First-principles data

r2SCAN+rVV10 predicts that ordered AlSb0.5As0.5 (P-4m2) has a cell volume per atom of 25.8 Å³/atom. r2SCAN+rVV10 gives Zr7N8 (P-1) a mass density of 6.61 g cm⁻³, an energy relative to competing phases of 6 meV atom⁻¹, a cohesive energy of the solid of 7.30 eV per atom and a DOS at the Fermi level of 0.23 per eV per atom. BSE on r2SCAN gives ZnHoAsO (P4/nmm) an O K-edge linear dichroism of 0.78 Mb and a redshift of the first oxygen K-edge peak from the conduction band onset by the Bethe-Salpeter equation of -0.5 eV. r2SCAN+rVV10, at 300 K predicts that orpiment (As2S3) has a conduction-band density of states effective mass of 3.64 m_0 and a m*_DOS,h of 2.06 m_0. r²SCAN gives Mg2GaSbO6 (R3) a mass density of 5.38 g cm⁻³, an energy relative to competing phases of 28 meV atom⁻¹ and a cohesive energy of the solid of 4.87 eV per atom. r²SCAN gives La3B2N4 (Immm) a G-modulus of 79 GPa and an elastic modulus of 200 GPa. linear response in r2SCAN gives GaZnNa (Imm2) a λe-ph of 0.385. HSE gives AgSbS (Pnma) a calculated minimum direct band gap of 0.86 eV. r²SCAN gives AlZn2AgS4 (I-42m) a κL along the highest-κ direction at 300 K (r2SCAN, BTE) of 4.69 W/mK. r2SCAN+U predicts that NiZn2SeO6 (R3) has a G-modulus of 78 GPa and an elastic modulus of 205 GPa. r²SCAN gives Sc2O3 (R-3c) a r2SCAN electronic dielectric constant of 4.39. In experiments on Sc2O3 (Ia-3), the electronic permittivity is 4 (from n squared). HSE gives CdAg2SiS4 (I-42m) a calculated energy gap of 2.11 eV. In the lab, CdAg2SiS4 (Pmn21) shows a band gap of 2.56 eV (powder, diffuse reflectance). HSE gives La5Os2O12 (C2/m) a calculated minimum direct band gap of 1.27 eV, a mass density of 7.37 g cm⁻³ and an energy relative to competing phases of 31 meV atom⁻¹. r2SCAN+U gives FeKF4 (Cmcm) a calculated energy gap of 3.61 eV. r2SCAN+rVV10 predicts that a (21-31)-oriented surface of BiLa3S6 (R-3) has a γ_surf of 0.64 J/m^2. r²SCAN gives Cs2Ag3In (Pmma) a cell volume per atom of 32.2 Å³/atom. r²SCAN predicts that Mn7F16 (C2/m) has a mass density of 3.80 g cm⁻³, an energy relative to competing phases of 17 meV atom⁻¹ and a cohesive energy of the solid of 4.46 eV per atom. r²SCAN gives Nb3B4 (Immm) a mass density of 7.30 g cm⁻³, an energy relative to competing phases of -6 meV atom⁻¹, a cohesive energy of the solid of 7.11 eV per atom and a DOS at the Fermi level of 0.28 per eV per atom. Experimentally, it has a density of 7.277 g/cm³ (X-ray density). r²SCAN predicts that MnLuGe2 (Cmmm) has a largest local moment of 3.54 μB, a μ0M of 0.00 T, a magnitude of the spin polarisation of the Fermi-level density of states of 0.00 % and a FM stabilisation energy against the most favourable competing order of -15 meV per magnetic atom. r2SCAN, at 300 K with vibrations predicts that AlFe4Zr (F-43m) has a V(300 K) from r2SCAN with phonon contributions of 13.83 Å³/atom. HSE06 with independent particles gives Bi2SeS2 (Pnma) (wavelength: 589) an independent-particle optical dielectric constant from the HSE06 band structure of 10.28. anisotropic Eliashberg theory in r2SCAN gives Nb2Ba3S7 (I4/mmm) a r2SCAN superconducting critical temperature from the anisotropic Eliashberg equations with any spin–orbit coupling (SOC) correction applied of 0.4 K. r²SCAN gives MnP-type PtGe (Pnma) a mass density of 13.54 g cm⁻³, an energy relative to competing phases of -32 meV atom⁻¹, a cohesive energy of the solid of 5.25 eV per atom and a DOS at the Fermi level of 0.24 per eV per atom. r²SCAN predicts that ZrCo4Al (F-43m) (no spin) has a bulk modulus B of 211 GPa.